| compound | space group | system | method | remark | result | observed |
|---|---|---|---|---|---|---|
| ordered ScTa0.5Nb0.5N2 | P3m1 | at 5 GPa | PBE | - | lattice constant a 3.069 Å; lattice constant c 21.12 Å; density 8.096 g/cm³; mean distance to the nearest neighbour 2.194 Å; shortest distance from Nb to its first shell of neighbours 2.134 Å; longest distance from Nb to its first shell of neighbours 2.260 Å | - |
| ordered Sn0.1Si0.4Ge0.5 | I-4m2 | - | PBE | - | elastic constant C33 116.7 GPa; elastic constant C44 57.93 GPa; Poisson's ratio (Hill average) 0.206; Vickers hardness (empirical estimate) 7.348 GPa; longitudinal speed of sound in a polycrystal 5.583 km/s; transverse speed of sound in a polycrystal 3.395 km/s | - |
| InGa2AlAs4 | P-4m2 | -2.4% uniaxial strain along [100] | PBEsol | - | lattice constant c 11.68 Å; density 5.086 g/cm³; mean distance to the nearest neighbour 2.466 Å; shortest distance from As to its first shell of neighbours 2.440 Å; longest distance from As to its first shell of neighbours 2.598 Å; mean transverse strain 0.584 % | - |
| Ga2AlP3 | Cm | Cm-ordered, unlike-pair fraction 39% | PET-OMAD-S (machine-learned potential) | - | energy of formation -0.46 eV per atom | - |
| alpha-trisilicon tetranitride | P31c | - | PBEsol | - | elastic constant C33 440.8 GPa; elastic constant C44 122.7 GPa | - |
| Ge9Si5 | R3m | -1.6% biaxial strain in the (0001) plane | GFN1-xTB (tight binding) | doubtful: the gap is so narrow that the bands may be crossed or inverted | calculated band gap 0.02 eV | - |
| GeSi2O6 | C222 | - | PBEsol | - | calculated band gap 4.34 eV | - |
| YbSi | Cmcm | uniaxial [100] strain of +1.6%, laterally clamped | WC | doubtful: the average over energy may be far from the value at the Fermi level itself, and can even change the other way | density of states within about 0.2 eV of the Fermi level 2.902 states/eV per atom | - |
| B2NP | P-6m2 | - | PBE0@PBE | - | calculated band gap 1.26 eV | - |
| YTiO3 | Pm-3m | - | PBEsol | - | density of states within about 0.2 eV of the Fermi level 0.366 states/eV per atom | - |
| TiTaNbN3 | Pmm2 | - | PET-MAD-S 1.6 (machine-learned potential) | - | energy of formation -1.54 eV per atom | - |
| MgSnZn2O4 | P-42m | - | PBE | - | calculated smallest direct gap 0.986 eV | - |
| HfSi3O8 | P3 | at 1.5 GPa | PBEsol | - | hole mass (harmonic mean over directions) 2.257 m_e | - |
| antifluorite Rb2S | Fm-3m | - | PBE | - | volume 40.3 Å³ per atom | volume = 37.31 Å³/atom (diffraction) |
| Fe3Pt2Ni7 | Pmmm | - | MACE-MPA-0 (machine-learned potential) | - | energy of formation -0.14 eV per atom | - |
| KCuNbN2 | P-4m2 | - | PET-OMat-S (machine-learned potential) | - | volume 17.5 Å³ per atom | - |